DFT results

- rhombohedral Y3ScO6 (R-3, rhombohedral), Ir_Sc (site 1 of 2), 1 in every 4 substituted: M06-SX theoretical largest energy gap near the Fermi level 4.585 eV, theoretical HOMO-LUMO energy gap ΔE_HL 4.585 eV
- orthorhombic LiH2AsOF6 (Imma, orthorhombic), neutral V_Li, 44-atom simulation cell: HSE06 theoretical largest energy gap near the Fermi level 6.234 eV, theoretical HOMO-LUMO energy gap ΔE_HL 0.110 eV, net μ_spin per cell 1 μ_B
- monoclinic N2H3I3 (P2_1/m, monoclinic), neutral V_I (site 2 of 3), 32-atom simulation cell: HISS theoretical largest energy gap near the Fermi level 1.877 eV, theoretical HOMO-LUMO energy gap ΔE_HL 1.877 eV, net μ_spin per cell 1 μ_B, highest spin magnetic moment among all atomic sites 0.694 μ_B
- monoclinic ordered CdS0.75Te0.25 (Pm, monoclinic), neutral S_Te, 32-atom simulation cell: TM theoretical largest energy gap near the Fermi level 0.729 eV, theoretical HOMO-LUMO energy gap ΔE_HL 0.729 eV
- trigonal Ga6Al2Se5S3 (P3m1, trigonal), Te_S (site 2 of 3), 1 in every 9 substituted: LDA theoretical largest energy gap near the Fermi level 0.987 eV, theoretical HOMO-LUMO energy gap ΔE_HL 0.987 eV
- rhombohedral Tl2MnSnCl6 (R-3, rhombohedral): HSE06 (remark: not the ground state) theoretical largest energy gap near the Fermi level 3.074 eV, theoretical HOMO-LUMO energy gap ΔE_HL 3.074 eV, highest spin magnetic moment among all atomic sites 4.548 μ_B
- orthorhombic HfTi2GeO8 (Pmm2, orthorhombic), Bi_Ge, 1 in every 4 substituted: HSE06 theoretical largest energy gap near the Fermi level 1.256 eV, theoretical HOMO-LUMO energy gap ΔE_HL 0.978 eV, net μ_spin per cell 1 μ_B, highest spin magnetic moment among all atomic sites 0.213 μ_B
- cubic CaSiO3 perovskite (Pm-3m), W substituting for Ca, 1 in 8: HSE06 theoretical largest energy gap near the Fermi level 2.763 eV, theoretical HOMO-LUMO energy gap ΔE_HL 1.619 eV, net μ_spin per cell 4 μ_B, highest spin magnetic moment among all atomic sites 3.140 μ_B
- cubic TaCoGe (F-43m, cubic), Ni_Co, 1 in every 8 substituted: PBEsol theoretical largest energy gap near the Fermi level 1.117 eV, theoretical HOMO-LUMO energy gap ΔE_HL 0.000 eV
- ilmenite-type CdSnO3, Si_Sn, 1 in every 8 substituted: r2SCAN+D3(BJ) theoretical largest energy gap near the Fermi level 1.839 eV, theoretical HOMO-LUMO energy gap ΔE_HL 1.839 eV [experiment: undoped CdSnO3 (ilmenite, R-3): band gap 3.07 eV]
- tetragonal SrAcO2I (I4mm, tetragonal), S_I, 1 in every 5 substituted: HSE06 theoretical largest energy gap near the Fermi level 2.596 eV, theoretical HOMO-LUMO energy gap ΔE_HL 1.484 eV, net μ_spin per cell 1 μ_B, highest spin magnetic moment among all atomic sites 0.498 μ_B
- orthorhombic Bi2TeO5 (Aem2, orthorhombic): DD-r2SCANH theoretical largest energy gap near the Fermi level 3.756 eV, theoretical HOMO-LUMO energy gap ΔE_HL 3.756 eV [experiment: band gap 3.21 eV]
- ferroelectric LiTaO3 (R3c), Bi substituting for Li, 25% Bi: HSE06 theoretical largest energy gap near the Fermi level 3.684 eV, theoretical HOMO-LUMO energy gap ΔE_HL 0.000 eV [experiment: undoped LiTaO3 (R3c): band gap 4.53 eV (powder, diffuse reflectance)]
- tetragonal KLiCrO4 (I-4, tetragonal): HSE06 theoretical largest energy gap near the Fermi level 4.597 eV, theoretical HOMO-LUMO energy gap ΔE_HL 4.597 eV
- Sr2Sn3O8 (C2/m), P substituting for O (site 2 of 3), 1 in 16: ωB97X theoretical largest energy gap near the Fermi level 6.520 eV, theoretical HOMO-LUMO energy gap ΔE_HL 6.520 eV, net μ_spin per cell 1 μ_B, highest spin magnetic moment among all atomic sites 0.379 μ_B
- monoclinic Cu5Si10Ge2P13 (Cm, monoclinic), large pair separation: HSE06 theoretical largest energy gap near the Fermi level 0.272 eV, theoretical HOMO-LUMO energy gap ΔE_HL 0.272 eV
- orthorhombic Ca2SnO4 (Pbam, orthorhombic), Rh_Ca, 1 in every 8 substituted: B3LYP (remark: doubtful) theoretical largest energy gap near the Fermi level 2.925 eV [experiment: undoped Ca2SnO4 (Pbam): band gap 5.05 eV]
- TiO2-II, Co_Ti, x_Co = 25%: HSE06 theoretical largest energy gap near the Fermi level 1.673 eV, theoretical HOMO-LUMO energy gap ΔE_HL 1.673 eV, net μ_spin per cell 1 μ_B, highest spin magnetic moment among all atomic sites 0.959 μ_B [experiment: TiO2 (Pbcn): band gap 3.18 eV (powder, nanostructure, valence-loss EELS and UV-VIS diffuse reflectance)]
- Th3P4-type Hf3N4, F_N, 1 in every 16 substituted: HSE06 theoretical largest energy gap near the Fermi level 2.028 eV, theoretical HOMO-LUMO energy gap ΔE_HL 0.000 eV [experiment: undoped Hf3N4 (I-43d): band gap 1.8 eV (at an unstated temperature, by x-ray absorption and emission)]
- monoclinic ordered In0.25Al0.75P (Pc, monoclinic), neutral V_P (site 3 of 4), 32-atom simulation cell: HSE06 theoretical largest energy gap near the Fermi level 1.019 eV, theoretical HOMO-LUMO energy gap ΔE_HL 0.229 eV, net μ_spin per cell 1 μ_B, highest spin magnetic moment among all atomic sites 0.085 μ_B
- ordered Hf0.6Zr0.4Se2, substitutional vanadium on the Zr site in a sheet, 1 in every 4 substituted: HSE06 (remark: doubtful: the moment doesn't fit the electron count, so bands are partly filled on this k-mesh) theoretical largest energy gap near the Fermi level 0.979 eV, theoretical HOMO-LUMO energy gap ΔE_HL 0.000 eV, net μ_spin per cell 2 μ_B, highest spin magnetic moment among all atomic sites 1.909 μ_B
- monoclinic O2I (P2_1/c, monoclinic), neutral V_O (site 3 of 4), 24-atom simulation cell: HSE06+D3(BJ) theoretical largest energy gap near the Fermi level 2.638 eV, theoretical HOMO-LUMO energy gap ΔE_HL 2.638 eV
- monoclinic Hg2Zn5S6Se (Cm, monoclinic), N_S (site 1 of 6), x_N = 8.33%: mBEEF theoretical largest energy gap near the Fermi level 1.377 eV, theoretical HOMO-LUMO energy gap ΔE_HL 0.000 eV
- orthorhombic Al3PAs2 (Imm2, orthorhombic), Ge_Al (next to 2 As and 2 P), 1 in every 15 substituted: r2SCAN theoretical largest energy gap near the Fermi level 1.592 eV, theoretical HOMO-LUMO energy gap ΔE_HL 0.000 eV